{"formula": "RbPbBi", "sg": "P63mc", "xc": "GW (G₀W₀@HSE06)", "calculated band gap [eV]": 0.6}
{"formula": "CaSc2Pt3", "sg": "P4/mmm", "case": "+1.5% uniaxial strain along [001]", "xc": "DFT-PBEsol", "density of states within about 0.2 eV of the Fermi level [states/eV per atom]": 0.536, "energy relative to the unstrained cell [meV/atom]": 1.107, "uniaxial stress, positive in tension [GPa]": 1.373}
{"formula": "CaSnSb2O8", "sg": "Cmmm", "xc": "hybrid DFT (HSE06)", "calculated band gap [eV]": 2.5}
{"formula": "C5H4Br2OS2", "sg": "C2/c", "case": "at 3 GPa", "xc": "vdW-DF-cx", "mean electron effective mass [m_e]": 0.94}
{"formula": "TiNi2Si3", "sg": "R3m", "case": "at 1.5 GPa", "xc": "DFT (r2SCAN)", "volume [Å³/atom]": 14}
{"formula": "PdSi2", "sg": "Fm-3m", "xc": "PET-MAD-S 1.6 (machine-learned potential)", "elastic Debye temperature [K]": 208.2}
{"formula": "C8H12N4", "sg": "P-1", "case": "-2.4% uniaxial strain along [001]", "xc": "r2SCAN+D3(BJ)", "remark": "doubtful", "hole mass (harmonic mean over directions) [m_e]": 7.758}
{"formula": "NiAs-type titanium monosulfide", "xc": "DFT-PBEsol", "density of states within about 0.2 eV of the Fermi level [states/eV per atom]": 0.570, "mean Fermi velocity [10⁵ m/s]": 2.772}
{"formula": "Hf2Sn", "sg": "I4/mmm", "case": "-1.5% biaxial strain in the (001) plane", "xc": "DFT-PBEsol", "remark": "doubtful: the average over energy may be far from the value at the Fermi level itself, and can even change the other way", "density of states within about 0.2 eV of the Fermi level [states/eV per atom]": 0.520}
{"formula": "SnSeTe", "sg": "C2/m", "case": "+0.5% biaxial strain in the (100) plane", "xc": "DFT-PBEsol", "volume [Å³/atom]": 27}
{"formula": "PdGa2F8", "sg": "C2/m", "xc": "r2SCAN+rVV10", "shortest distance from Ga to its first shell of neighbours [Å]": 1.774, "longest distance from Ga to its first shell of neighbours [Å]": 2.002}
{"formula": "silver aluminum sulfide", "sg": "Pna21", "case": "+1.5% uniaxial strain along [001]", "xc": "DFT (r2SCAN)", "mean electron effective mass [m_e]": 0.24}
{"formula": "Sc3NiCu2Al3", "sg": "P-62m", "xc": "DFT-PBEsol", "formation energy [eV/atom]": -0.5}
{"formula": "PdO2F", "sg": "C2221", "xc": "PET-OMat-S (machine-learned potential)", "remark": "without LO-TO splitting", "highest zone-center phonon frequency [cm-1]": 1035}
{"formula": "NbSiC2", "sg": "P3m1", "xc": "DFT-PBEsol", "formation energy [eV/atom]": 0.0}
{"formula": "ZnTaNi2", "sg": "P4/mmm", "xc": "DFT (r2SCAN)", "remark": "doubtful", "mean Fermi velocity [10⁵ m/s]": 4.173}
{"formula": "Sc6AsS4", "sg": "Cmcm", "xc": "DFT (r2SCAN)", "formation energy [eV/atom]": -1.9}
{"formula": "Ga2Al5As7", "sg": "R3m", "xc": "DFT (r2SCAN)", "formation energy [eV/atom]": -0.6}
{"formula": "Fe2Co7Pt3", "sg": "Cm", "case": "-1% biaxial strain in the (001) plane", "xc": "DFT (r2SCAN)", "net magnetic moment [μB/atom]": 1.6}
{"formula": "ordered Hf0.5Zr0.5Ag2", "sg": "Immm", "case": "on the lattice of HfZrZn4", "xc": "DFT-PBEsol", "density of states within about 0.2 eV of the Fermi level [states/eV per atom]": 0.578}
{"formula": "In2AlSb3", "sg": "I4/mmm", "xc": "DFT (r2SCAN)", "density of states within about 0.2 eV of the Fermi level [states/eV per atom]": 0.563}
{"formula": "chalcopyrite magnesium silicon phosphide", "expt.": "band gap = 2.34 eV (chalcopyrite, UV-vis-NIR transmittance)", "xc": "hybrid DFT (HSE06)", "calculated band gap [eV]": 2.0}
{"formula": "MoTaS4", "sg": "Pmmn", "xc": "rVV10", "bulk modulus [GPa]": 56}
{"formula": "MgSn5O6", "sg": "P4mm", "xc": "HSE06@PBE", "calculated smallest direct gap [eV]": 1.988}
{"formula": "MnFe2Al3", "sg": "Cmmm", "case": "on the lattice of MnFe2Ga3", "xc": "DFT (r2SCAN)", "net magnetic moment [μB/atom]": 1.1}
{"formula": "V6Cr5In", "sg": "Immm", "xc": "DFT-PBEsol", "volume [Å³/atom]": 13}
{"formula": "Pd7Sn3", "sg": "C2/m", "xc": "DFT-PBEsol", "lowest optical phonon at the zone centre (negative if imaginary) [cm⁻¹]": 60.77}
{"formula": "C8H8ClNO6", "sg": "P-1", "case": "at 4 GPa", "xc": "DFT (LDA)", "calculated smallest direct gap [eV]": 2.550}
{"formula": "Ag4TeSe2", "sg": "P1", "case": "+2% uniaxial strain along [100]", "xc": "r2SCAN-L", "density of states within about 0.4 eV of the Fermi level [states/eV per atom]": 0.125}
{"formula": "Nb2TiN3", "sg": "Immm", "case": "+3% biaxial strain in the (100) plane", "xc": "PET-OMat-S (machine-learned potential)", "energy relative to the unstrained cell [meV/atom]": 26.96, "mean in-plane stress, positive in tension [GPa]": 12.75}
{"formula": "W3Se3S2Te", "sg": "Cm", "xc": "r2SCAN+rVV10", "onset of strong absorption (10 per μm) [eV]": 1.939, "reflectance at 589 nm [%]": 39.60, "refractive index at 589 nm": 4.303, "extinction coefficient at 589 nm": 0.610, "refractive index at 193 nm": 2.159, "extinction coefficient at 193 nm": 2.327}
{"formula": "YSeF", "sg": "P63/mmc", "xc": "DFT (r2SCAN)", "formation energy [eV/atom]": -3.2}